Zn4SeS3 (P-43m)
functional: revPBE+D3(BJ)
volume: 19.9 Å³ per atom

anti-Ruddlesden–Popper Bi2Ca4O
functional: r²SCAN
calculated smallest direct gap: 1.478 eV

ordered Cd0.2Hg0.4Zn0.4Te (Imm2, no. 44), ε_[100] = +2.25%, uniaxial
functional: GGA-PBEsol
volume: 31.9 Å³ per atom

Mg14NaV (P-6m2, no. 187), biaxially strained by +1.6% in the (0001) plane, cell otherwise fixed
functional: MACE-MPA-0 (machine-learned potential)
energy relative to the unstrained cell: 2.897 meV/atom
mean in-plane stress, positive in tension: 1.220 GPa

ordered AlAs0.5P0.5 (R3m, no. 160)
functional: PBE+D3
lowest optical phonon at the zone centre (negative if imaginary): 87.97 cm⁻¹

ordered GaAs0.5Sb0.5 (P-4m2, no. 115), in the In2AsSb lattice
functional: vdW-DF-cx
remark: doubtful
shear modulus (Hill average): 23.26 GPa
Young's modulus (Hill average): 48.77 GPa
elastic constant C11: 52.19 GPa
elastic constant C12: -2.39 GPa
elastic constant C13: 4.38 GPa
elastic constant C33: 44.77 GPa

GePdPtSi (Pm, no. 6)
functional: PET-OMat-S (machine-learned potential)
lowest optical phonon at the zone centre (negative if imaginary): 47.59 cm⁻¹

2H-vanadium(IV) selenide, in the TaSe2 lattice
functional: DFT-LDA
remark: doubtful
density of states within about 0.2 eV of the Fermi level: 0.580 states/eV per atom
spin polarisation near the Fermi level: -36.34 %

ZrSiC2 (R3m), +1.6% uniaxial strain along [0001], other dimensions held
functional: GGA-PBEsol
hole mass (harmonic mean over directions): 0.779 m_e
energy relative to the unstrained cell: 3.641 meV/atom
uniaxial stress, positive in tension: 5.589 GPa

Si2GeO6 (C222), +0.8% uniaxial strain along [100]
functional: GLLB-SC
calculated smallest direct gap: 7.846 eV

diamond-cubic germanium
functional: GFN1-xTB (tight binding)
volume: 24.4 Å³ per atom
experimental value: volume = 22.64 Å³/atom (298 K, diffraction)

AlInN3Sc (P3m1, no. 156), ε_biax = +1% in the (0001) plane
functional: GW (G₀W₀@PBE)
calculated band gap: 2.80 eV

BaMnO3 (barium manganese trioxide) (R3m, no. 160), biaxially strained by +4.5% in the (0001) plane, cell otherwise fixed
functional: optB88-vdW
calculated band gap: 1.39 eV

InN7Sc6 (R-3m, no. 166)
functional: GGA-PBEsol
remark: doubtful: the gap is so narrow that the bands may be inverted
hole mass (harmonic mean over directions): 0.384 m_e

TiWRu2 (P4/mmm)
functional: GGA-PBEsol
elastic constant C13: 227.7 GPa
elastic constant C33: 376.1 GPa
elastic constant C44: 119.9 GPa

Au (gold) (Fm-3m, no. 225)
functional: SCAN
density of states within about 0.2 eV of the Fermi level: 0.274 states/eV per atom
mean Fermi velocity: 13.91 10⁵ m/s

GeSiO4 (I41md), on the lattice of SnSiO4
functional: GGA-PBE
mean distance to the nearest neighbour: 1.868 Å
mean distance from the Ge site to its 6 nearest neighbours: 1.995 Å

ordered Hf0.5Zr0.5O2 (P-4m2, no. 115), ε_biax = -2% in the (001) plane
functional: SevenNet-0+D3(BJ) (machine-learned potential)
volume: 10.9 Å³ per atom

LaTiBiO6 (P312)
functional: SevenNet-l3i5 (machine-learned potential)
remark: without LO-TO splitting
top optical phonon: 611 cm⁻¹

GaIn2N3 (Cmcm)
functional: r2SCAN+rVV10
volume: 13.5 Å³ per atom

zinc blende gallium(III) antimonide (F-43m, no. 216)
functional: PET-MAD-S 1.6 (machine-learned potential)
Vickers hardness (empirical estimate): 4.339 GPa
longitudinal speed of sound in a polycrystal: 3.976 km/s
transverse speed of sound in a polycrystal: 2.286 km/s
elastic Debye temperature: 246.3 K
experimental value: Knoop hardness = 4.4 GPa, longitudinal speed of sound = 4.3 km/s, transverse speed of sound = 2.52 km/s, Debye temperature = 266 K (zincblende, 300 K)

Co2Ge2K2O7 (Ama2, no. 40)
functional: PBE+U
volume: 15.4 Å³ per atom

GeAs2STe3, sheet, on the lattice of GeSb2STe3
functional: GGA-PBE
remark: doubtful
ionization potential: 4.76 eV

FHZr2 (P-4m2, no. 115), at 6 gigapascals
functional: GGA-PBEsol
density of states within about 0.2 eV of the Fermi level: 0.435 states/eV per atom
mean Fermi velocity: 3.379 10⁵ m/s